With HSEsol, we obtain for a sheet of CuSe a computed band gap of 0.00 eV.
With LDA, we obtain for trigonal TiAsCl [No. 156] a hole mass (harmonic mean over directions) of 1.373 m_e, a shear modulus (Hill average) of 26.03 GPa, a Young's modulus (Hill average) of 63.70 GPa, an elastic constant C11 of 114.4 GPa and an elastic constant C12 of 27.18 GPa.
With r2SCAN, we obtain for tetragonal Fe₆PdNi [No. 123] (ε_biax = -4.5% in the (001) plane) a net magnetic moment of 2.24 μB per atom.
Calculations on GeTi3O8 [P-4m2] (on the lattice of HfTi3O8) with GW (G0W0 from PBEsol) yield a computed band gap of 3.63 eV.
With PBE, we obtain for orthorhombic Mn₂AuAl [No. 47] ((001) plane strained biaxially by +1.5%, remaining dimensions unchanged) a net magnetic moment of 1.61 μB per atom.
Calculations on a sheet of ZrTaSe4 with PBE yield a lattice constant a of 3.632 Å, a lattice constant b of 6.311 Å, a mean distance to the nearest neighbour of 2.633 Å, a height between the outermost atoms of 3.282 Å, a shortest distance from Ta to its first shell of neighbours of 2.617 Å and a longest distance from Ta to its first shell of neighbours of 2.629 Å.
With rSCAN, we obtain for trigonal CaV₂As₂ [No. 164] a density of states within about 0.2 eV of the Fermi level of 0.432 states/eV per atom.
With PBE+D3, we obtain for a sheet of Bi2Te3 (+2% biaxial strain in its plane) an ionization potential of 5.53 eV.
In experiments on GeTe (R3m), the formation enthalpy is -49.6 kJ/mol (at 298 K). Calculations on cubic germanium(II) telluride [No. 216] with RPBE yield a formation energy of 0.09 eV per atom.
Calculations on trigonal Zn₃SeTe₂ [No. 156] with PET-MAD-S 1.6 (machine-learned potential) yield a formation energy of -0.66 eV per atom.
Calculations on a nanosheet of ordered W₀.₅Mo₀.₅S₂ (uniaxial strain ε_xx = +3.2%, x ∥ shortest lattice vector) with GFN1-xTB (tight binding) (remark: without LO-TO splitting) yield a highest zone-center phonon frequency of 425 cm⁻¹.
With r2SCAN+rVV10, we obtain for cubic NiW₂ [No. 225] a volume of 15.6 Å³ per atom.
With PET-OMat-S (machine-learned potential), we obtain for rhombohedral HfZr₂MoF₁₂ [No. 166] a volume of 19.5 Å³ per atom.
With PET-OMat-S+D3(BJ) (machine-learned potential), we obtain for monoclinic In₅GaP₆ [No. 6] (-4.5% axial strain in the [010] direction) an energy relative to the unstrained cell of 14.75 meV/atom and a uniaxial stress, positive in tension of -4.392 GPa.
Calculations on rhombohedral WSTe [No. 160] with optB88-vdW yield a formation energy of -0.43 eV per atom.
With PBE, we obtain for tetragonal AgPb₃ [No. 139] (ε_biax = +0.75% in the (100) plane) a volume of 28.7 Å³ per atom.
Calculations on rhombohedral Nb₂Zr₃Al [No. 155] with PET-OMat-S (machine-learned potential) yield a formation energy of 0.03 eV per atom.
With r2SCAN, we obtain for Ge3SiO8 [P2/m] (at 10 GPa) a volume of 8.6 Å³ per atom.
Calculations on tetragonal LuPtBi [No. 131] with optB86b-vdW yield a density of states within about 0.4 eV of the Fermi level of 0.473 states/eV per atom.
With optB88-vdW, we obtain for monoclinic Ba₂SiN₂Cl₂ [No. 12] (at 2 gigapascals) a computed smallest direct gap of 3.020 eV.
With PBEsol, we obtain for tetragonal Ba₂SbTaO₆ [No. 123] a density of 7.510 g/cm³, a mean distance to the nearest neighbour of 2.221 Å, a lattice constant a of 4.186 Å, a lattice constant c of 8.496 Å and a mean distance from the Sb site to its 6 nearest neighbours of 2.165 Å.
Calculations on hcp Al [P63/mmc] with r2SCAN yield a density of states within about 0.2 eV of the Fermi level of 0.381 states/eV per atom and a mean Fermi velocity of 15.28 10⁵ m/s.
Calculations on trigonal ZrSSe [No. 156] with SevenNet-0+D3(BJ) (machine-learned potential) yield a volume of 22.8 Å³ per atom.
With BLYP, we obtain for monoclinic ZnSnSe₂ [No. 6] a formation energy of -0.57 eV per atom.
With PBEsol, we obtain for orthorhombic Pb₂MgSSe₂ [No. 71] a volume of 25.1 Å³ per atom.
Calculations on CsCl-type ruthenium monosilicide (uniaxial strain ∥ [001]: -4.5%, transverse dimensions constant) with RPBE yield an energy relative to the unstrained cell of 43.31 meV/atom and a uniaxial stress, positive in tension of -25.53 GPa.
With PBE, we obtain for orthorhombic MnInAl [No. 69] (ε_biax = -2.4% in the (010) plane) a density of states within about 0.2 eV of the Fermi level of 0.610 states/eV per atom, a spin polarisation near the Fermi level of -9.12 % and a largest spin moment on one atom of 2.132 μB.
Calculations on trigonal ordered InSe₀.₇₅S₀.₂₅ [No. 156] with PET-OMat-S+D3(BJ) (machine-learned potential) yield a volume of 28.5 Å³ per atom.
With PET-OMAD-S (machine-learned potential), we obtain for In3GaAl2As6 [P3m1] an elastic constant C44 of 25.14 GPa, a Poisson's ratio (Hill average) of 0.290, a Vickers hardness (empirical estimate) of 4.354 GPa, a longitudinal speed of sound in a polycrystal of 4.428 km/s, a transverse speed of sound in a polycrystal of 2.406 km/s and an elastic Debye temperature of 271.5 K.
With PBE+D3(BJ), we obtain for rhombohedral PbTiCl₆ [No. 146] a static dielectric constant of 13.4.
With LDA, we obtain for orthorhombic Pb₃ZrHf₂O₉ [No. 65] a computed smallest direct gap of 2.340 eV.
With PBE+U, we obtain for tetragonal Ba₂MoCrO₆ [No. 139] a net magnetic moment of 0.20 μB per atom.